DFT results

We ran r2SCAN+rVV10 on Ni_Al in chalcopyrite copper aluminum ditelluride (doped with 10% nickel) (remark: doubtful: the moment doesn't fit the electron count, so bands are partly filled on this k-mesh) and found that its theoretical largest energy gap near the Fermi level is 1.377 eV and its theoretical highest occupied to lowest unoccupied eigenvalue gap is 0.000 eV. In the lab, undoped CuAlTe2 (I-42d) shows a band gap of 2.06 eV.
We ran r2SCAN+D3(BJ) on a neutral Sr vacancy in Sr2HfPtO6 (C2/m) (30-atom cell) (remark: doubtful: the moment doesn't fit the electron count, so bands are partly filled on this k-mesh) and found that its theoretical largest energy gap near the Fermi level is 2.155 eV and its theoretical highest occupied to lowest unoccupied eigenvalue gap is 0.000 eV.
We ran HSE06 hybrid DFT on S_P in orthorhombic Rb2Mg3GeP4 (C222) (1 in every 16 substituted) and found that its theoretical largest energy gap near the Fermi level is 0.732 eV, its theoretical highest occupied to lowest unoccupied eigenvalue gap is 0.732 eV, its total magnetic moment per cell is 1 Bohr magnetons and its highest spin magnetic moment among all atomic sites is 0.197 Bohr magnetons.
We ran HSE06 hybrid DFT on neutral V_Hf in monoclinic CsRbAg2HfSe4 (P2) (36 atoms per supercell) and found that its theoretical largest energy gap near the Fermi level is 1.751 eV, its theoretical highest occupied to lowest unoccupied eigenvalue gap is 0.643 eV, its total magnetic moment per cell is 2 Bohr magnetons and its highest spin magnetic moment among all atomic sites is 0.386 Bohr magnetons.
When neutral V_Al (site 1 of 5) in rhombohedral ordered AlAs0.4Sb0.6 (R3m) (40 atoms per supercell) is calculated with r2SCAN+D3(BJ)-ATM, the theoretical largest energy gap near the Fermi level is 0.458 eV and the theoretical highest occupied to lowest unoccupied eigenvalue gap is 0.000 eV.
When orthorhombic ordered Ga0.75Al0.25P0.5As0.5 (Fmm2) is calculated with HSE06 hybrid DFT, the theoretical largest energy gap near the Fermi level is 1.902 eV and the theoretical highest occupied to lowest unoccupied eigenvalue gap is 1.902 eV.
We ran HSE06+D3(BJ) on tetragonal germanium disulfide (P42/nmc) and found that its theoretical largest energy gap near the Fermi level is 2.358 eV and its theoretical highest occupied to lowest unoccupied eigenvalue gap is 2.358 eV. Experimentally, GeS2 (phase not stated) has a band gap of 3.4 eV.
When Co_Mg in trirutile-type MgBi2O6 (1 in every 4 substituted) is calculated with r2SCAN0, the theoretical largest energy gap near the Fermi level is 1.297 eV, the theoretical highest occupied to lowest unoccupied eigenvalue gap is 1.297 eV, the total magnetic moment per cell is 3 Bohr magnetons and the highest spin magnetic moment among all atomic sites is 2.739 Bohr magnetons. When undoped MgBi2O6 (trirutile, P42/mnm) is measured, the band gap is 1.66 eV (powder, UV-Vis diffuse reflectance).
When neutral Cd_Mg (site 4 of 4) in tetragonal ordered Mg0.625Cd0.375S (P-4) (32 atoms per supercell) is calculated with HSE06 hybrid DFT, the theoretical largest energy gap near the Fermi level is 3.379 eV and the theoretical highest occupied to lowest unoccupied eigenvalue gap is 3.379 eV.
We ran HISS+SOC on a neutral Te vacancy in Mg2SeTe (R3m) (52-atom cell) and found that its theoretical largest energy gap near the Fermi level is 2.320 eV and its theoretical highest occupied to lowest unoccupied eigenvalue gap is 2.320 eV.
We ran HSE06 hybrid DFT on trigonal InAl5As2Sb4 (P3m1) and found that its theoretical largest energy gap near the Fermi level is 0.575 eV and its theoretical highest occupied to lowest unoccupied eigenvalue gap is 0.575 eV.
We ran HSE06 hybrid DFT on rhombohedral LiFeO3 (R-3) and found that its theoretical largest energy gap near the Fermi level is 2.561 eV, its theoretical highest occupied to lowest unoccupied eigenvalue gap is 2.561 eV and its highest spin magnetic moment among all atomic sites is 2.758 Bohr magnetons.
When AlN (Fm-3m) is calculated with HSE06+SOC, the theoretical largest energy gap near the Fermi level is 5.972 eV and the theoretical highest occupied to lowest unoccupied eigenvalue gap is 5.972 eV. Experiment gives AlN (hexagonal, P63mc) a band gap of 6.0 eV.
We ran HSEsol on a neutral F interstitial in CaAgF4 (C2/c) (24-atom cell) and found that its theoretical largest energy gap near the Fermi level is 3.034 eV, its theoretical highest occupied to lowest unoccupied eigenvalue gap is 0.847 eV, its total magnetic moment per cell is 1 Bohr magnetons and its highest spin magnetic moment among all atomic sites is 0.636 Bohr magnetons.
When tetragonal ordered Cd0.4Hg0.4Zn0.2Se (I-4m2) is calculated with HSE06 hybrid DFT, the theoretical largest energy gap near the Fermi level is 0.746 eV and the theoretical highest occupied to lowest unoccupied eigenvalue gap is 0.746 eV.
We ran r2SCANh on C_O (next to 1 Al and 1 Si) in sillimanite (Al2SiO5) (Pnma) (1 in every 20 substituted) and found that its theoretical largest energy gap near the Fermi level is 3.220 eV, its theoretical highest occupied to lowest unoccupied eigenvalue gap is 3.220 eV, its total magnetic moment per cell is 2 Bohr magnetons and its highest spin magnetic moment among all atomic sites is 0.836 Bohr magnetons. Experiment gives undoped Al2SiO5 (Pnma) a band gap of 9.1 eV (single crystal, XPS valence edge plus core-level electron energy loss onset).
We ran HSE06 hybrid DFT on Ga_Te in gamma-tellurium dioxide (1 in every 8 substituted) and found that its theoretical largest energy gap near the Fermi level is 1.859 eV, its theoretical highest occupied to lowest unoccupied eigenvalue gap is 1.044 eV, its total magnetic moment per cell is 1 Bohr magnetons and its highest spin magnetic moment among all atomic sites is 0.242 Bohr magnetons. In the lab, undoped TeO2 (amorphous) shows an optical gap of 3.44 eV.
When neutral Sb_Al (site 3 of 6) in monoclinic Al6AsSb5 (Cm) (48 atoms per supercell) is calculated with MN15 (remark: doubtful), the theoretical largest energy gap near the Fermi level is 1.662 eV.
When neutral V_I in tetragonal silver cadmium iodide (I-42m) (35 atoms per supercell) is calculated with HSE06 hybrid DFT (remark: doubtful: a missing or small moment may come from starting with too little spin, or none), the theoretical largest energy gap near the Fermi level is 2.138 eV and the theoretical highest occupied to lowest unoccupied eigenvalue gap is 0.000 eV.
When neutral V_Ge in tetragonal Li2MgGeTe4 (I-4) (32 atoms per supercell) is calculated with DD-r2SCANH, the theoretical largest energy gap near the Fermi level is 1.474 eV and the theoretical highest occupied to lowest unoccupied eigenvalue gap is 1.474 eV.
When trigonal HgZn2S2Se (P3m1) is calculated with PBE0, the theoretical largest energy gap near the Fermi level is 1.394 eV and the theoretical highest occupied to lowest unoccupied eigenvalue gap is 1.394 eV.
We ran HSE06 hybrid DFT on cubic Tl3NbS4 (I-43m) and found that its theoretical largest energy gap near the Fermi level is 3.199 eV and its theoretical highest occupied to lowest unoccupied eigenvalue gap is 3.199 eV. In the lab, Tl3NbS4 (I-43m) shows an optical gap of 2.5 eV (optical transmittance edge).
We ran GW (G0W0 from HSE06) on neutral V_Te (next to 2 Sn and 3 Y) in monoclinic YAgSnTe3 (P21/m) (24 atoms per supercell) and found that its theoretical largest energy gap near the Fermi level is 0.966 eV and its theoretical highest occupied to lowest unoccupied eigenvalue gap is 0.966 eV.
When triclinic CaCuW2O8 (P-1) is calculated with r2SCANh (remark: doubtful), the theoretical largest energy gap near the Fermi level is 2.405 eV.